With r2SCAN+rVV10, we obtain for paralaurionite (Pb(OH)Cl) a mean atomic volume of 17.3 Å³ per atom. Measurements on it find a volume of 17.49 Å³/atom (diffraction).

Calculations on orthorhombic InCl (Cmcm, #63) with r2SCAN+rVV10 yield a ρ of 4.44 g/cm³, an energy above the lowest-energy combination of other phases of 7 meV atom⁻¹ and a cohesion energy of 2.98 eV atom⁻¹. In experiments on InCl (Cmcm), the density is 4.07 g/cm³ (α (red, orthorhombic)). In experiments on InCl (P213), the cohesive energy is 2.95 eV per atom.

With r2SCAN, we obtain for monoclinic Re2AsO6 (C2/c, #15) a ρ of 8.48 g/cm³, an energy above the lowest-energy combination of other phases of 35 meV atom⁻¹, a cohesion energy of 5.42 eV atom⁻¹ and a D(EF) of 0.25 per eV per atom.

With PBE, we obtain for tetragonal EuRh5InAs2 (P4/mmm, #123) a formation energy from the elements of -0.58 eV atom⁻¹.